r2SCAN0 gives RbKCu4Cl4I2 [Pm] a theoretical Eg^dir of 4.422 eV. r2SCAN predicts that Hf₂ZrTiO₈ [No. 6] (+1% uniaxial strain along [001]) has a theoretical Eg^dir of 4.105 eV. HSE06+D3(BJ) predicts that VS₂ [No. 187] has a magnetic moment per atom of 0.3 μB per atom. r2SCAN gives Ti₃Mo₅ [No. 229] a VRH Poisson's ratio of 0.461. PET-OMat-S (machine-learned potential) predicts that Sr₂ErPt₄Si₃ [No. 115] has a Voigt–Reuss–Hill shear modulus of 26.22 GPa, a Young's modulus E in the Hill approximation of 72.36 GPa, an elastic stiffness constant C11 of 129.1 GPa, an elastic stiffness constant C12 of 67.64 GPa, an elastic stiffness constant C13 of 97.15 GPa and an elastic stiffness constant C33 of 142.7 GPa. PBEsol gives WP2 [Cmc21] (+4.5% shear strain between [001] and [100]) an electronic DOS in a window of about ±0.2 eV centered on the Fermi energy of 0.181 states/eV per atom, an E_strained − E_unstrained of 14.96 meV per atom and a shear stress component of 7.284 GPa. PET-MAD-S 1.6 (machine-learned potential) gives Cs₂NaAsF₆ [No. 225] a polycrystalline longitudinal sound velocity of 3.845 km/s, a speed of sound (shear waves, polycrystal) of 2.135 km/s and a ΘD (elastic) of 273.2 K. v2-sregTM gives alpha-NiMoO₄ [No. 12] a largest local spin magnetic moment μ_spin of 1.621 Bohr magnetons. Measurements on NiMoO4 (C2/m) find an ordered moment of 1.45 μB (for Ni, 1.5 K, neutron powder diffraction). PBEsol predicts that chalcopyrite CuGaSe₂ (+1.6% biaxial strain in the (110) plane) has a mean atomic volume of 22 Å³ per atom. Experiment gives unstrained CuGaSe2 (I-42d) a volume of 21.76 Å³/atom (293 K, diffraction). GW (G0W0@HSE06) gives MgIn2Se2Te2 [C2] a theoretical Eg^dir of 2.346 eV. HSE06 predicts that ZnTa₂O₆ [No. 136] (+0.5% biaxial strain in the (100) plane) has a theoretical Eg^dir of 4.420 eV and a median optical transition energy of 8.629 eV. As measured, unstrained ZnTa2O6 (Pbcn) has a band gap of 4.36 eV. PET-OMat-S (machine-learned potential) predicts that Sc₅P₄S [No. 139] has a mean atomic volume of 19 Å³ per atom. HSEsol gives NaLuSe2 [R-3m] (on the lattice of NaGdSe2) a theoretical bandgap of 2.9 eV. HISS gives C₈H₈OS₂ [No. 2] (+1.5% biaxial strain in the (001) plane, other dimensions held) a theoretical Eg^dir of 3.125 eV and a directionally averaged hole effective mass (harmonic mean) of 4.155 m_e. r2SCAN predicts that TaV₃Pd₄ [No. 25] has a unit-cell parameter a of 3.159 Å, a b of 6.222 Å, a unit-cell parameter c of 6.014 Å, a calculated density of 10.67 g/cm^3 and an average nearest-neighbor distance ⟨dNN⟩ of 2.593 Å. PBEsol predicts that Co₅PdAl₆ [No. 65] (+0.5% uniaxial strain along [010]) has a unit-cell parameter a of 4.048 Å, a b of 12.19 Å, a unit-cell parameter c of 5.732 Å, a calculated density of 6.613 g/cm^3, an average nearest-neighbor distance ⟨dNN⟩ of 2.445 Å and a minimum first-shell distance around Al of 2.430 Å. LDA predicts that CrZn3Se4 [P-43m] (spins ferromagnetic) (remark: doubtful: it includes the strain energy of another functional's geometry) has a heat of formation of -0.3 eV atom⁻¹. MACE-MPA-0 (machine-learned potential) gives Rb2RuI6 [Fm-3m] a polycrystalline longitudinal sound velocity of 1.688 km/s, a speed of sound (shear waves, polycrystal) of 0.916 km/s and a ΘD (elastic) of 87.59 K. PBEsol gives Ga₇N₃As₄ [No. 160] (at 4 GPa) an electronic DOS in a window of about ±0.4 eV centered on the Fermi energy of 0.081 states/eV per atom. Hartree-Fock predicts that Na4Y2ScInS8 [C2/m] (+3% biaxial strain in the (100) plane, other dimensions held) has an energy at which optical absorption first reaches 10 per micrometre of 9.570 eV, a reflectance at 589 nm of 7.958 %, a n(589 nm) of 1.786, an extinction coefficient k at 589 nm of 0.000, a n(193 nm) of 1.952 and an extinction coefficient k at 193 nm of 0.000. MS-PBEl predicts that Sr₂PdCoSi₂ [No. 115] has a heat of formation of -0.5 eV atom⁻¹. r2SCAN gives Au₃NbSeTe₃ [No. 160] a theoretical Eg^dir of 1.437 eV. r2SCAN gives BeNa₂GeS₄ [No. 82] (on the lattice of BeAg2GeS4) a theoretical bandgap of 3.6 eV. r2SCAN gives AgInSn5 [P4/mmm] a mean atomic volume of 27 Å³ per atom.